DFT results

We ran r²SCAN+U+rVV10 on perovskite CuSeO3 (Pnma) and found that its magnetization M is 0.20 μB per atom. In experiments on it, the saturation moment per atom is 0.14 μB (powder, magnetometry).